{"formula": "Sn2Si3CGe4", "sg": "R3m", "case": "+3% biaxial strain in the (0001) plane, other dimensions held", "xc": "DFT-PBEsol", "density of states within about 0.2 eV of the Fermi level [states/eV per atom]": 0.093, "energy relative to the unstrained cell [meV/atom]": 21.01, "mean in-plane stress, positive in tension [GPa]": 4.843}
{"formula": "Hf2ZrMoN4", "sg": "P4mm", "case": "at 4 GPa", "xc": "DFT (r2SCAN)", "density of states within about 0.2 eV of the Fermi level [states/eV per atom]": 0.412}
{"formula": "monoclinic Sb2RuFeO6", "sg": "C2/m, #12", "xc": "DFT (r2SCAN)", "density of states within about 0.2 eV of the Fermi level [states/eV per atom]": 0.337, "spin polarisation near the Fermi level [%]": -82.84, "largest spin moment on one atom [μB]": 3.878}
{"formula": "rock-salt TiN", "sg": "Fm-3m", "xc": "BLYP", "density of states within about 0.2 eV of the Fermi level [states/eV per atom]": 0.462, "mean Fermi velocity [10⁵ m/s]": 6.514}
{"formula": "rhombohedral Zr5CN4", "sg": "R-3m, #166", "xc": "RPBE", "density of states within about 0.2 eV of the Fermi level [states/eV per atom]": 0.324}
{"formula": "tetragonal Pb2RuNbO6", "sg": "P4/mmm, #123", "case": "P = 1.5 GPa", "xc": "DFT-PBEsol", "density of states within about 0.2 eV of the Fermi level [states/eV per atom]": 0.338, "spin polarisation near the Fermi level [%]": -2.79, "largest spin moment on one atom [μB]": 0.236}
{"formula": "Hf3TiN4", "sg": "Pm-3m", "xc": "DFT-PBEsol", "density of states within about 0.2 eV of the Fermi level [states/eV per atom]": 0.363, "shear modulus (Hill average) [GPa]": 179.8, "Young's modulus (Hill average) [GPa]": 447.4, "elastic constant C11 [GPa]": 660.4, "elastic constant C12 [GPa]": 107.3, "elastic constant C44 [GPa]": 133.8}
{"formula": "B2 MgAg", "sg": "Pm-3m, #221", "xc": "DFT-PBEsol", "density of states within about 0.2 eV of the Fermi level [states/eV per atom]": 0.275, "mean Fermi velocity [10⁵ m/s]": 13.26, "melting point [K]": 1083, "observed": "melting point 1093 K"}